formula	symmetry	theory	remark	result	observed
Ca3MnV4(PO4)8	C2/m	r2SCAN+U	the magnetic order is undecided	largest site-resolved magnetic moment 4.31 μ_B; saturation magnetic polarisation J_s 0.00 T; E(lowest non-FM order) − E(FM) -1 meV per magnetic atom	-
orthorhombic Fe2Ni5Ga	Fmmm	r2SCAN	-	largest site-resolved magnetic moment 3.03 μ_B; saturation magnetic polarisation J_s 1.09 T; absolute value of the spin polarization at E_F 46 %; E(lowest non-FM order) − E(FM) 21 meV per magnetic atom	-
tetragonal Ni3Cu2Al	P4mm	r2SCAN	the magnetic order is undecided	largest site-resolved magnetic moment 0.47 μ_B; saturation magnetic polarisation J_s 0.00 T; absolute value of the spin polarization at E_F 0.00 %; E(lowest non-FM order) − E(FM) -1 meV per magnetic atom	-
rhombohedral TiCrC2	R-3m	r2SCAN+rVV10	the magnetic order is undecided	largest site-resolved magnetic moment 1.67 μ_B; saturation magnetic polarisation J_s 0.00 T; absolute value of the spin polarization at E_F 0.00 %; E(lowest non-FM order) − E(FM) -3 meV per magnetic atom	-
LaYbSe3	Cmcm	r2SCAN+rVV10	-	largest site-resolved magnetic moment 0.65 μ_B; saturation magnetic polarisation J_s 0.00 T; absolute value of the spin polarization at E_F 0.00 %; E(lowest non-FM order) − E(FM) -18 meV per magnetic atom	-
triclinic CrZr3(P2O7)4	P1	r2SCAN	the magnetic order is undecided	largest site-resolved magnetic moment 1.68 μ_B; saturation magnetic polarisation J_s 0.04 T; E(lowest non-FM order) − E(FM) 0.0 meV per magnetic atom	-
FeCo10B3	Fm-3m	r2SCAN	-	largest site-resolved magnetic moment 3.12 μ_B; saturation magnetic polarisation J_s 1.47 T; absolute value of the spin polarization at E_F 68 %; E(lowest non-FM order) − E(FM) 96 meV per magnetic atom	-
Ti3P-type La3Ge	P4_2/n	r2SCAN	-	largest site-resolved magnetic moment 0.23 μ_B; absolute value of the spin polarization at E_F 8 %	-
Mg7MnTa16O48	Fmmm	HSE06	the magnetic order is undecided	largest site-resolved magnetic moment 4.19 μ_B; saturation magnetic polarisation J_s 0.07 T	-
rhombohedral Ca3ZnMnO6	R-3c	r2SCAN	-	largest site-resolved magnetic moment 2.48 μ_B; saturation magnetic polarisation J_s 0.00 T; E(lowest non-FM order) − E(FM) -9 meV per magnetic atom	ordered moment = 2.36 μB (for Mn, at 5 K, by neutron diffraction, on a powder)
monoclinic Y3C	C2/m	r2SCAN+D4	-	largest site-resolved magnetic moment 0.11 μ_B; saturation magnetic polarisation J_s 0.12 T; absolute value of the spin polarization at E_F 56 %	-
tetragonal cobalt mercury selenocyanate (HgCo(SeCN)4)	I-4	r2SCAN+rVV10	the magnetic order is undecided	largest site-resolved magnetic moment 2.38 μ_B; saturation magnetic polarisation J_s 0.12 T; E(lowest non-FM order) − E(FM) 0.0 meV per magnetic atom	-
tetragonal Pu2O2Te	I4/mmm	r2SCAN	-	largest site-resolved magnetic moment 4.35 μ_B; saturation magnetic polarisation J_s 1.15 T; absolute value of the spin polarization at E_F 100 %; E(lowest non-FM order) − E(FM) 20 meV per magnetic atom	-
NiTeO4	P21/c	HSE06	-	largest site-resolved magnetic moment 1.72 μ_B; saturation magnetic polarisation J_s 0.00 T; E(lowest non-FM order) − E(FM) -13 meV per magnetic atom	-
monoclinic In15MoSe16S8	Cm	r2SCAN+rVV10	the magnetic order is undecided	largest site-resolved magnetic moment 1.70 μ_B; saturation magnetic polarisation J_s 0.03 T; E(lowest non-FM order) − E(FM) 0.0 meV per magnetic atom	-
Bi13O20	I23	r2SCAN+rVV10	the magnetic order is undecided	largest site-resolved magnetic moment 0.19 μ_B; saturation magnetic polarisation J_s 0.02 T; E(lowest non-FM order) − E(FM) 0.0 meV per magnetic atom	-
orthorhombic FeZr23N12	Pmm2	r2SCAN	-	largest site-resolved magnetic moment 2.96 μ_B; saturation magnetic polarisation J_s 0.00 T; absolute value of the spin polarization at E_F 0.00 %; E(lowest non-FM order) − E(FM) -28 meV per magnetic atom	-
orthorhombic MnIr3Al4	Pmmm	r2SCAN	-	largest site-resolved magnetic moment 3.10 μ_B; saturation magnetic polarisation J_s 0.31 T; absolute value of the spin polarization at E_F 10 %; E(lowest non-FM order) − E(FM) 13 meV per magnetic atom	-
Zr3Co2Ge3	Cmcm	r2SCAN	the magnetic order is undecided	largest site-resolved magnetic moment 1.03 μ_B; saturation magnetic polarisation J_s 0.00 T; absolute value of the spin polarization at E_F 0.00 %; E(lowest non-FM order) − E(FM) -2 meV per magnetic atom	-
monoclinic UMnZn2	P2_1/m	r2SCAN	-	largest site-resolved magnetic moment 0.84 μ_B; saturation magnetic polarisation J_s 0.05 T; absolute value of the spin polarization at E_F 29 %	-
tetragonal ZrWO4	I4_1/amd	r2SCAN+rVV10	-	largest site-resolved magnetic moment 1.06 μ_B; saturation magnetic polarisation J_s 0.00 T; E(lowest non-FM order) − E(FM) -4 meV per magnetic atom	-
triclinic MnSn8Ge15O48	P1	r2SCAN	the magnetic order is undecided	largest site-resolved magnetic moment 2.26 μ_B; saturation magnetic polarisation J_s 0.04 T; E(lowest non-FM order) − E(FM) 0.0 meV per magnetic atom	-
Sc2CoAgSn2	P3m1	r2SCAN+rVV10	-	largest site-resolved magnetic moment 1.54 μ_B; saturation magnetic polarisation J_s 0.00 T; absolute value of the spin polarization at E_F 0.00 %; E(lowest non-FM order) − E(FM) -69 meV per magnetic atom	-
cubic Co3Ir	Pm-3m	r2SCAN	-	largest site-resolved magnetic moment 2.14 μ_B; saturation magnetic polarisation J_s 1.69 T; absolute value of the spin polarization at E_F 55 %; E(lowest non-FM order) − E(FM) 148 meV per magnetic atom	-